Co1 Pd3 (Pm-3m)
functional: HSE06
net magnetization: 0.84 μB/atom
experimental value: Co1 Pd3 (phase not stated): saturation moment per atom = 0.84 μB

Ca1 O8 V2 Zn3 (R-3m)
functional: PBEsol
net magnetization: 0.14 μB/atom

Cr4 Ga1 Pd1 S8 (F-43m)
functional: r²SCAN
net magnetization: 0.79 μB/atom

Co1 Ge1 Mn2 (F-43m), -1% biaxial strain in the (001) plane
functional: PBEsol
net magnetization: 0.75 μB/atom
experimental value: unstrained Co1 Ge1 Mn2 (F-43m): saturation moment per atom = 0.7475 μB (polycrystal, 5 K, SQUID)

Ag2 Au1 Mn1 S4 (I-42m), +0.5% biaxial strain in the (001) plane
functional: r²SCAN
net magnetization: 0.26 μB/atom

Ni1 Pt1 Si1 (F-43m), on the lattice of PtPdSi
functional: MS-PBEl
remark: doubtful
net magnetization: 0.09 μB/atom

Nb3 S8 Ti1 (R3m)
functional: rVV10
net magnetization: 0.11 μB/atom

KCoO2 (P4/nmm), +1% biaxial strain in the (001) plane
functional: r2SCAN+rVV10
remark: not the ground state
net magnetization: 1.00 μB/atom

Pd5 Si4 Ti1 (P4/mmm), on the lattice of TiRu5Si4
functional: r2SCAN+D3(BJ)-ATM
net magnetization: 0.10 μB/atom

F6 Fe1 Nb1 (Fm-3m), +1% biaxial strain in the (001) plane
functional: PBEsol
net magnetization: 0.38 μB/atom

Hf1 Se2 Te2 V1 (P2/m), on the lattice of HfZrSe2Te2
functional: LAK
net magnetization: 0.20 μB/atom

Mn2 Pt1 W1 (P4/mmm), +1.6% uniaxial strain along [110]
functional: HSE06
net magnetization: 1.17 μB/atom